DFT results

Within r2SCAN, hexagonal TlY2RbTe4 [No. 187] is found to have a hole mass (harmonic mean over directions) of 0.572 m_e. Al3B3As4Sb2 [P3m1] (+0.75% biaxial strain in the (0001) plane) was studied in SevenNet-l3i5+D3(BJ) (machine-learned potential), where its energy relative to the unstrained cell equals 0.783 meV/atom and its mean in-plane stress, positive in tension equals 0.869 GPa. Within WC, monoclinic AuAgBaF6 [No. 5] is found to have a calculated smallest direct gap of 0.686 eV. MgPb5ZnTe7 [R3m] (on the lattice of MgCd5ZnTe7) was studied in r2SCAN, where its mean distance to the nearest neighbour equals 2.837 Å and its mean distance from the Pb site to its 4 nearest neighbours equals 2.957 Å. rhombohedral Sc2CuO [No. 160] (-1.5% (0001) biaxial strain) was studied in HSE06 (remark: without LO-TO splitting), where its highest zone-center phonon equals 372 cm-1. When unstrained InNbO4 (P2/c) is measured, the volume is 11.96 Å³/atom (diffraction). Within PET-OMat-S (machine-learned potential), orthorhombic indium niobate [No. 30] (+2.4% (001) biaxial strain) is found to have a volume of 13.0 Å³/atom. hcp aluminum (uniaxially strained by +0.8% along [0001]) was studied in HSE06, where its lowest optical phonon at the zone centre (negative if imaginary) equals 138.1 cm⁻¹. trigonal PdFeRe [No. 156] was studied in PBEsol (remark: not the ground state; doubtful), where its bulk modulus equals 284 GPa. tetragonal InAu3 [No. 139] was studied in HSE06, where its density of states within about 0.2 eV of the Fermi level equals 0.263 states/eV per atom and its mean Fermi velocity equals 13.40 10⁵ m/s. cubic Ru4ZrMg [No. 216] (lattice fixed to that of MgZrCo4) was studied in LAK, where its density of states within about 0.2 eV of the Fermi level equals 0.744 states/eV per atom. Within HSE06+D3, 1T-tin diselenide is found to have a lowest optical phonon at the zone centre (negative if imaginary) of 117.9 cm⁻¹. Within PBEsol, monoclinic ordered Na1.5Li0.5SrO2 [No. 8] (+2% biaxial strain parallel to (100), zero out-of-plane strain) is found to have a static dielectric constant of 15.3. Within HSE06, NbNiPt [C2/c] (+4.5% biaxial strain in the (001) plane) (remark: without LO-TO splitting) is found to have a highest zone-center phonon of 264 cm-1. rhombohedral HfSi3C4 [No. 160] was studied in GFN1-xTB (tight binding), where its calculated band gap equals 1.31 eV. Within GW (G₀W₀@PBEsol), monoclinic Ti2PbO5 [No. 5] is found to have a calculated band gap of 4.23 eV. monoclinic TlSc2O4F [No. 12] was studied in PBEsol, where its volume equals 11.3 Å³/atom.